Simulation summary

We ran r2SCAN+rVV10 on Cs2Hg3Te4 (Ibam) and found that its theoretical density is 6.64 g/cm^3, its energy above the convex hull of competing phases is -15 meV atom⁻¹ and its cohesive energy (E_coh) is 2.14 eV atom⁻¹.
We ran HSEsol on RbKNaSb (P-3m1) and found that its net magnetization is 0.0 Bohr magnetons per atom.
When CeFe4Pd11 (C2/m) is calculated with DFT (r2SCAN) (remark: the magnetic order is undecided), the net magnetization is 1.0 Bohr magnetons per atom.
When PbSi2O6 (P-31m) is calculated with HSEsol, the calculated band gap is 3.1 eV.
When RbNa2NiF6 (P-1) is calculated with r2SCAN+U, the theoretical density is 3.76 g/cm^3 and the energy above the convex hull of competing phases is 20 meV atom⁻¹.
In experiments on TlGaSe2 (I4/mcm), the volume is 26.01 Å³/atom (diffraction). We ran hybrid DFT (HSE06) on TlGaSe2 (I4/mcm) and found that its V/N is 27 Å^3/atom.
When NaLu2AuTe4 (R3m) is calculated with DFT (r2SCAN), the V/N is 30 Å^3/atom.
When LiBePO4 (I-4) is calculated with r2SCAN0, the net magnetization is 0.0 Bohr magnetons per atom.
When gadolinium diboride (GdB2) (P6/mmm) is calculated with DFT (r2SCAN), the net magnetization is 2.5 Bohr magnetons per atom.
As measured, BiOBr (tetragonal, E0_1 type, P4/nmm) has a density of 8.082 g/cm³. We ran DFT (PBE) on bismuthyl bromide (BiOBr) (R-3m) (spin-restricted) and found that its theoretical density is 6.52 g/cm^3 and its cohesive energy (E_coh) is 3.38 eV atom⁻¹.
We ran DFT (r2SCAN) on β1-K2ThF6 and found that its G-modulus is 22 GPa and its modulus of elasticity in tension is 57 GPa.
When RuOCl2 (Cmmm) is calculated with DFT (PBE), the theoretical density is 3.39 g/cm^3, the energy above the convex hull of competing phases is -66 meV atom⁻¹, the cohesive energy (E_coh) is 3.97 eV atom⁻¹ and the density of states at the Fermi energy is 0.26 per eV per atom.